Formula, Space group, Theory, Remark, Result, measured
Cs2S, P42/mnm, r2SCAN+D3(BJ), -, volume 54.0 Å³/atom, Cs2S (Pnma): volume 39.93 Å³/atom (diffraction)
B2 YAu, -, r2SCAN meta-GGA, -, electronic DOS in a window of about ±0.2 eV centered on the Fermi energy 0.529 states/eV per atom; average band velocity magnitude at E_F 6.783 10⁵ m/s, -
Ti3C2Ge, P63/mmc, PW91, "doubtful: the average over energy may be far from the value at the Fermi level itself, and can even change the other way", electronic DOS in a window of about ±0.4 eV centered on the Fermi energy 0.311 states/eV per atom, -
GdTi2F11, #72, PBE+U, -, maximum site-projected spin moment 6.830 Bohr magnetons, -
TiBiFe2O6, #146, r2SCAN meta-GGA, -, magnetization M 0.00 μ_B/atom, -
rhombohedral KNbO3, R3m, DFT (PBE), -, a 5.735 angstrom; lattice constant c 7.059 angstrom; ρ 4.460 g/cm³; average nearest-neighbor distance ⟨d_NN⟩ 2.071 angstrom; min. O–1NN distance 1.893 angstrom; first-shell O bond distance (max.) 1.893 angstrom, "KNbO3 (distorted perovskite, Amm2): density 4.62 g/cm³"
NbVN2, #123, r2SCAN meta-GGA, doubtful, magnetization M 0.41 μ_B/atom, -
ordered Ba0.5Sr0.5F2, #129, PBE0, -, calculated band gap 9.55 eV, -